DFT results

At the PBE+D3(BJ) level, ZrSSe (space group R3m, #160) shows a density of states within about 0.2 eV of the Fermi level of 0.153 states/eV per atom and a mean Fermi velocity of 1.794 10⁵ m/s.
At the LDA level, the Fe2NiNO (110) surface (space group I4mm, #107) (4.0 Å film) (remark: doubtful: it includes the strain energy of another functional's geometry) shows a surface energy of 1.38 J/m2.
According to HSE06@PBE, a V_Ge^{×} center (site 1 of 2) in a sheet of GeAsSe (24-atom cell) has an ionization energy of 5.50 eV.
According to LDA, a free-standing 2D crystal of BiSbTe3 (space group R3m, #160) (3 layers) has a mean electron effective mass of 0.08 m_e.
At the r²SCAN level, LuAl3 (space group P63/mmc) shows a calculated band gap of 0.00 eV. As measured, LuAl3 (Pm-3m) has a band gap of 0 eV (a metal, no gap).
According to HSE06@PBE, a free-standing 2D crystal of PTeAsSe2 (space group Cm, #8) (1 layer) (remark: doubtful) has an electron affinity of 4.20 eV.
According to GGA-PBEsol, Zn2STe (space group P3m1, #156) has a lattice constant a of 4.036 Å and a lattice constant c of 6.644 Å.
According to r²SCAN, a V_C^{×} center (next to 2 Nb and 2 Si) in NbSi2C3 (space group I-4m2, #119) (30-atom cell) (remark: doubtful) has a density of states within about 0.4 eV of the Fermi level of 0.279 states/eV per atom.
According to r²SCAN, Ga4Sb2AsP (space group P-42m, #111) has a mean electron effective mass of 0.04 m_e.
At the PBE+D3(BJ) level, a free-standing 2D crystal of HfSnS4 (space group C2/m, #12) (2 layers) shows a cleavage energy of 0.35 J/m2.
At the GGA-PBE level, C49 zirconium disilicide (under +1.2% of biaxial strain in the (001) plane) shows a density of states within about 0.4 eV of the Fermi level of 0.259 states/eV per atom.
At the HSE06@PBE level, a neutral Al-on-Cl antisite in a sheet of AlCl3 (32-atom cell) shows a calculated gap between filled and empty levels of 2.576 eV.
At the LDA (VWN) level, a thin film exposing the (111) face of Cu (copper) (about 8 Å thick) shows a density of states within about 0.2 eV of the Fermi level of 0.343 states/eV per atom.
At the RPBE level, the (110) surface of stishovite (SiO2) (space group P42/mnm) (15.0 Å film) shows an electron affinity of 4.01 eV. Experimentally, SiO2 (phase not stated) has an electron affinity of 0.9 eV.
At the PBE+D3(BJ) level, Cu2Al3 (space group R-3m, #166) shows a density of states within about 0.4 eV of the Fermi level of 0.325 states/eV per atom.
According to r2SCAN+D3(BJ), W2SSe2Te (space group Cm, #8) has a mean spacing of the layers of 6.660 Å.
According to GGA-PBE, the chalcopyrite zinc tin diarsenide (110) surface (6.2 Å film) (remark: doubtful: the gap is so narrow that the bands may be crossed or inverted) has a calculated smallest direct gap of 0.541 eV. In the lab, bulk ZnSnAs2 (I-42d) shows a band gap of 0.7 eV.
At the GGA-PBE level, rock-salt YP (space group Fm-3m) shows a density of states within about 0.4 eV of the Fermi level of 0.106 states/eV per atom.
According to HSEsol, the (11-20) surface of Al2PAs (space group R3m) (9.9 Å film) has a calculated smallest direct gap of 1.815 eV.
At the LDA level, the hexagonal close-packed nickel (0001) surface (11.9 Å film) shows a work function of 5.51 eV. Experiment gives Ni (Fm-3m) a work function of 5.03 eV (Richardson value with A = 1380 A/cm2K2, thermionic emission).
At the r²SCAN level, the Ge2Sn (11-20) surface (space group P-3m1, #164) (4.2 Å film, hydrogen-capped) shows an ionization energy of 5.07 eV.
According to r2SCAN+D3(BJ)-ATM, CaBiS2F (space group P4/nmm, #129) has a calculated band gap of 1.00 eV.
According to GGA-PBEsol, the (010) surface of HfTiNbN3 (space group Imm2) (4.4 Å film) has a mean distance to the nearest neighbour of 2.135 Å, a distance between the film's outermost nuclei of 2.583 Å and a shortest distance between two atoms of 2.102 Å.
According to GGA-PBEsol, the BaSnS2 (010) surface (space group P21/c, #14) (18.0 Å film) has a surface energy of 0.24 J/m2.